* Ge1 Si2 (C2/m, monoclinic), +3% uniaxial deformation along [100]: Tersoff (force field) mean atomic volume 21.2 A^3/atom
* δ-Ni2Al3: DFT-LDA mean atomic volume 13.0 A^3/atom
* hexagonal diamond Si (P63/mmc), -1% biaxial strain in the (10-10) plane: GGA-PBEsol mean atomic volume 19.8 A^3/atom; vs experiment: unstrained Si (Fd-3m): volume = 20.02 Å³/atom (298 K, diffraction)
* Co1 Fe1 Si4 (R-3m, rhombohedral), (0001)-plane biaxial strain: +2.4%: GGA-PBEsol mean atomic volume 13.0 A^3/atom
* Mg1 O4 Si1 Zn1 (Imma, orthorhombic), +2.4% uniaxial deformation along [001]: SevenNet-0 (machine-learned potential) mean atomic volume 10.0 A^3/atom
* ordered Ge0.8Sn0.2 (I-4m2, tetragonal): GGA-PBEsol mean atomic volume 25.7 A^3/atom
* Cd1 Mg1 O6 Ti2 (R3, rhombohedral), -1.2% uniaxial deformation along [1-100]: SevenNet-l3i5 (machine-learned potential) mean atomic volume 11.3 A^3/atom
* Ge1 Hf1 O4 (P63mc, hexagonal), P3m1-type order, 100% pairs of dissimilar atoms: GGA-PBEsol mean atomic volume 25.3 A^3/atom; vs experiment: Ge1 Hf1 O4 (I41/a): volume = 10.34 Å³/atom (diffraction)
* TlGaSeTe (P4mm): DFT-LDA mean atomic volume 25.2 A^3/atom
* thorium monosilicide (P63/mmc, hexagonal), +1.5% uniaxial deformation along [0001]: PET-OMat-S (machine-learned potential) mean atomic volume 33.8 A^3/atom; vs experiment: unstrained ThSi (Pnma): volume = 24.08 Å³/atom (diffraction)
* C11b Ti2Pd: MACE-MPA-0 (machine-learned potential) mean atomic volume 16.0 A^3/atom; vs experiment: volume = 16.00 Å³/atom (diffraction)
* orthorhombic sodium tetrafluoroborate: DFT-LDA mean atomic volume 10.8 A^3/atom; vs experiment: volume = 12.11 Å³/atom (diffraction)
* SnPtS4 (P-3m1): r2SCAN+rVV10 mean atomic volume 21.0 A^3/atom
* Ga1 Mg2 Tl1 (F-43m, cubic): PBEsol+D3(BJ)-ATM mean atomic volume 21.2 A^3/atom
* ordered Hf0.25Ti0.75Si (Pmn21, orthorhombic), (001)-plane biaxial strain: -1%: PET-MAD-S 1.6 (machine-learned potential) mean atomic volume 15.1 A^3/atom
* Ag1 Cl1 I1 Na1 (P4/mmm, tetragonal): PET-MAD-S 1.6 (machine-learned potential) mean atomic volume 26.6 A^3/atom